Simulation summary

With DFT-r2SCAN, we obtain for Ca2 Cu1 Ir3 Sn4 (space group P-4m2, tetragonal) a cell volume per atom of 21.5 Å^3/atom. Calculations on Au6 Hf1 Pd5 (space group Immm, orthorhombic) with DFT-r2SCAN yield a cell volume per atom of 16.5 Å^3/atom. Calculations on Ca2 O6 Sb1 Tl3 (space group C2/m, monoclinic) with DFT-r2SCAN yield a cell volume per atom of 16.1 Å^3/atom. With DFT-r2SCAN, we obtain for Au2 La2 Pd15 (space group R-3m, rhombohedral) a cell volume per atom of 17.4 Å^3/atom. Calculations on As2 Ge1 Ni5 (space group Immm, orthorhombic) with DFT-r2SCAN yield a cell volume per atom of 12.6 Å^3/atom. With r2SCAN+rVV10, we obtain for Cs2 I4 In1 Tl1 (space group P2/m, monoclinic) a cell volume per atom of 48.6 Å^3/atom. With DFT-r2SCAN, we obtain for SrCo3B2 (space group P6/mmm) a cell volume per atom of 11.1 Å^3/atom. With DFT-r2SCAN, we obtain for Sc3Ni7P4 (space group C2/m) a cell volume per atom of 12.6 Å^3/atom. Calculations on Cl4 K1 Sb1 (space group C2/c, monoclinic) with r2SCAN+rVV10 yield a cell volume per atom of 29.4 Å^3/atom. Calculations on Au1 Pd1 Rh1 Y1 (space group Pmmm, orthorhombic) with DFT-r2SCAN yield a cell volume per atom of 17.4 Å^3/atom. Calculations on Ru1 V8 (space group I4/mmm, tetragonal) with DFT-r2SCAN yield a cell volume per atom of 13.2 Å^3/atom. Calculations on Co1 Mn1 Si1 (space group P-62m, hexagonal) with DFT-r2SCAN yield a cell volume per atom of 12.0 Å^3/atom. Experimentally, Co1 Mn1 Si1 (Pnma) has a volume of 12.34 Å³/atom (diffraction).